formula & symmetry & case & experiment & theory & remark & result \\
\hline
rutile SnO2 & P42/mnm & -0.8% uniaxial strain along [110] & SnO2 (P42/mnm): band gap = 3.5 eV (n-type electrode) & hybrid DFT (HSE06) & - & calculated min. direct gap 2.975 eV; strain energy 0.893 meV per atom; uniaxial stress (+ tensile, − compressive) -2.990 GPa \\
NbV3O10 & Pm & - & - & MACE-MPA-0+D3(BJ) (machine-learned potential) & - & Debye temperature from elastic constants 448.2 K \\
tungsten dinitride & P$\bar{6}$m2 & - & - & DFT (r2SCAN) & - & relative permittivity ε$_{r}$ (electronic contribution, averaged over directions) 13.24; static refractive index n(0) averaged over directions 3.639 \\
ZrRhBi & F-43m & - & - & DFT (LDA) & - & volume per atom 21.3 A^3/atom \\
PbHg$_{4}$Se$_{5}$ & I$\bar{4}$m2 & - & - & PET-OMAD-S+D3(BJ) (machine-learned potential) & - & ΔE$_{f}$ -0.13 eV per atom \\
Li3AgCl4 & R3m & +2% biaxial strain in the (0001) plane & - & DFT (r2SCAN) & - & a-axis lattice constant 3.991 Å; lattice constant c 38.89 Å; ρ$_{calc}$ 2.511 g cm⁻³; average nearest-neighbour interatomic distance 2.389 Å; distance from lithium to the closest atom in its first coordination shell 2.357 Å; largest Li–ligand distance in the first coordination shell 2.419 Å \\
MgAl2SnO6 & R3 & +1.5% biaxial strain in the (0001) plane, other dimensions held & - & DFT-PBEsol & - & strain energy 6.839 meV per atom; mean biaxial stress (tension positive) 7.241 GPa \\
ZnCoB & P4/nmm & - & - & PET-OMat-S (machine-learned potential) & - & second-order elastic constant C$_{44}$ 55.56 GPa; ν$_{H}$ 0.309; aggregate compressional wave velocity V$_{P}$ 5.964 km/s; transverse sound velocity v$_{t}$ of the polycrystalline aggregate 3.137 km/s; Debye temperature from elastic constants 477.0 K \\
SnPtO4 & I41md & - & - & DFT-PBEsol & doubtful & relative permittivity ε$_{r}$ (electronic contribution, averaged over directions) 7.588; static refractive index n(0) averaged over directions 2.755 \\
Ti$_{4}$SiO & P2/m & - & - & DFT (LDA) & - & min. optical phonon freq. at Γ (imag. as negative) 61.53 1/cm \\
LuMoO$_{4}$Br & P$\bar{1}$ & +1.6% uniaxial strain parallel to [001] & - & hybrid DFT (HSE06) & - & calculated min. direct gap 3.513 eV; strain energy 1.297 meV per atom; uniaxial stress (+ tensile, − compressive) 1.483 GPa \\
zinc-blende HgSe & F-43m & +1% biaxial strain in the (110) plane & unstrained HgSe (F-43m): volume = 28.15 Å³/atom (diffraction) & PBEsol+D3 & - & volume per atom 28.2 A^3/atom \\
B19 MoRh & - & -1.2% uniaxial strain parallel to [010] & - & hybrid DFT (HSE06) & without LO-TO splitting & highest phonon wavenumber at q = 0 (without LO–TO splitting) 227 1/cm \\
ilmenite-type zinc metagermanate & R$\bar{3}$ & - & - & DFT-PBEsol & - & ΔE$_{f}$ -1.68 eV per atom \\
SrBaO$_{4}$ & C2/m & - & - & r2SCAN+rVV10 & doubtful: it includes the strain energy of another functional's geometry & ΔE$_{f}$ -2.20 eV per atom \\
InGa$_{3}$AlP$_{5}$ & Imm2 & - & - & r2SCAN+D4 & - & volume per atom 21.1 A^3/atom \\
K2NiF4-type calcium orthosilicate & - & - & - & DFT-PBEsol & - & calculated band gap E$_{g}$ 4.30 eV \\
MgIrGa & I4mm & (001) in-plane biaxial strain of +2%, no out-of-plane cell relaxation & - & hybrid DFT (HSE06) & - & N(E) within ~0.2 eV of E$_{F}$ 0.296 states/eV per atom; mean magnitude of the group velocity on the Fermi surface 3.322 10⁵ m/s; strain energy 12.85 meV per atom; mean biaxial stress (tension positive) 6.244 GPa \\
HfPb$_{2}$GeO$_{8}$ & Cmm2 & - & - & DFT (r2SCAN) & - & volume per atom 12.4 A^3/atom \\
MgTlInZnF$_{6}$ & F$\bar{4}$3m & - & - & DFT (LDA) & - & mixing energy relative to MgTl$_{2}$ZnF$_{6}$ and MgIn$_{2}$ZnF$_{6}$ in the Fm$\bar{3}$m structure -0.230 meV per atom \\
InBPSb & Pmm2 & - & - & DFT (LDA) & - & calculated band gap E$_{g}$ 0.00 eV \\
SrLaAu$_{2}$P$_{2}$ & P$\bar{3}$m1 & - & - & DFT (r2SCAN) & - & N(E) within ~0.2 eV of E$_{F}$ 0.343 states/eV per atom \\
LiTlTiF6 & P312 & - & - & hybrid DFT (HSE06) & - & volume per atom 16.4 A^3/atom \\
Pb$_{2}$CaS$_{3}$ & P$\bar{3}$m1 & - & - & DFT-PBEsol & - & orientationally averaged effective hole mass (harmonic average) 0.239 m_e; polycrystalline shear modulus in the Voigt-Reuss-Hill approximation 33.81 GPa; Hill-averaged Young's modulus 85.53 GPa; second-order elastic constant C$_{11}$ 101.0 GPa; second-order elastic constant C$_{12}$ 32.49 GPa \\
gamma-Si3N4 & Fd-3m & - & Si3N4 (P63/m): volume = 10.42 Å³/atom (diffraction) & sX-LDA & - & volume per atom 7.9 A^3/atom \\
CsSnCl3 & I4/mcm & - & - & rSCAN & - & effective mass of electrons 0.23 m_e \\
Mg$_{2}$InN & R$\bar{3}$m & - & - & r2SCAN+SOC & - & volume per atom 16.9 A^3/atom \\
2H-tungsten(IV) sulfide & P6$_{3}$/mmc & +2% axial strain along [1$\bar{1}$00] at fixed cross-section & unstrained WS2 (2H, P63/mmc): band gap = 1.35 eV (bulk) & HSE06+D3(BJ) & - & calculated band gap E$_{g}$ 1.44 eV \\
LiYSeTe & P3m1 & - & - & MVS & - & calculated min. direct gap 3.188 eV \\
RbY$_{2}$TlS$_{4}$ & P$\bar{6}$m2 & - & - & DFT-PBEsol & - & orientationally averaged effective hole mass (harmonic average) 0.855 m_e; polycrystalline shear modulus in the Voigt-Reuss-Hill approximation 27.71 GPa; Hill-averaged Young's modulus 69.87 GPa; second-order elastic constant C$_{11}$ 86.47 GPa; second-order elastic constant C$_{12}$ 30.16 GPa \\
BeZnTe$_{2}$ & Pmn2$_{1}$ & - & - & AM05 & - & effective mass of electrons 0.39 m_e \\
GaGeIO$_{6}$ & P312 & with the lattice vectors of GaPbIO$_{6}$ & - & DFT (r2SCAN) & - & average nearest-neighbour interatomic distance 1.986 Å; mean Ge-site bond distance (CN = 6) 2.516 Å \\